CeAl2C2 [P-3m1]; r2SCAN; volume 13.4 Å³ per atom
LuOF [P4/nmm]; r2SCAN; volume 11.1 Å³ per atom
Cs2BaVBr6 [P21/c]; PBE; volume 38.5 Å³ per atom
K2Np3O10 [#139]; r2SCAN; volume 14.8 Å³ per atom
Si2B3O4S3 [C2/m]; r²SCAN+rVV10; volume 13.9 Å³ per atom
BaFe2O3 [#71]; r²SCAN+U; volume 13.6 Å³ per atom
CaTiS2 [#166]; r2SCAN; volume 19.3 Å³ per atom
Tl3SbSe3 [#160]; optB86b-vdW; volume 30.6 Å³ per atom
barium metagermanate [#19]; r2SCAN; volume 17.1 Å³ per atom
ScNi [#221]; PBE; volume 15.9 Å³ per atom [measured: volume 15.94 Å³/atom (diffraction)]
PBrCl3 [P21]; r²SCAN+D4; volume 29.8 Å³ per atom
Ca2ThTe4 [#12]; r²SCAN+rVV10; volume 36.2 Å³ per atom
LiNiFe2O4 [#2]; r²SCAN+U; volume 9.4 Å³ per atom
NiMoN2 [P63/mmc]; r2SCAN; volume 9.4 Å³ per atom
LiFeS2 [#33]; PBE; volume 19.8 Å³ per atom
SrHfO3 [R-3]; PBE0; volume 14.8 Å³ per atom
Li2Ru [#72]; r²SCAN+rVV10; volume 18.3 Å³ per atom
KCr2Si2O8 [C2/m]; r2SCAN; volume 9.9 Å³ per atom
La2Fe2Co12Zn3 [#160]; r2SCAN; volume 13.8 Å³ per atom
BAsS4 [#82]; r2SCAN; volume 20.6 Å³ per atom
Cs3NiO2(O2)2 [#2]; r²SCAN+U; volume 22.8 Å³ per atom
MgZn2V3O8 [#2]; r²SCAN+U; volume 10.5 Å³ per atom
RaSrTh2O6 [Pmn21]; r2SCAN; volume 18.0 Å³ per atom
BaTcCl6 [#82]; r²SCAN+rVV10; volume 27.5 Å³ per atom